First-principles data

## InLa2SbTe6 in Cm
vdW-DF3-opt1 results
remark: doubtful: it includes the strain energy of another functional's geometry
formation energy from the elements: -0.77 eV per atom

## Mn3Ni in Pm-3m
RPA@PBEsol results
remark: doubtful: it includes the strain energy of another functional's geometry
formation energy from the elements: 0.05 eV per atom

## YCuS2 in P3m1
HSE06 results
formation energy from the elements: -1.61 eV per atom

## defect chalcopyrite Al2CdTe4 in I-4
N12 results
formation energy from the elements: -0.36 eV per atom

## rhombohedral NiLaO3
r2SCAN results
formation energy from the elements: -2.49 eV per atom

## V2CAl in R-3m
HSE06 results
formation energy from the elements: -0.54 eV per atom
experiment: V2CAl (P63/mmc): formation enthalpy -188 kJ/mol (give or take 0.037, at 298 K, from a reaction's equilibrium temperature)

## ZnSiN2 in I-42d
PET-MAD-S 1.6 (machine-learned potential) results
formation energy from the elements: -1.00 eV per atom

## Ga2Fe2YC in P4/mmm
SCAN+rVV10 results
remark: doubtful: it includes the strain energy of another functional's geometry
formation energy from the elements: -0.33 eV per atom

## Zr3Se2SH3Cl3 in Cm
r2SCAN+D3(BJ) results
formation energy from the elements: -1.54 eV per atom

## AgKSO4 in I-4
MACE-MPA-0 (machine-learned potential) results
formation energy from the elements: -1.49 eV per atom

## ordered Sr0.5Ca0.5Cl2 in P4/mmm, 1:1 superlattice
LDA results
remark: doubtful: it includes the strain energy of another functional's geometry
formation energy from the elements: -2.66 eV per atom

## CuAuK2Te2 in P-6m2
r2SCAN results
formation energy from the elements: -0.72 eV per atom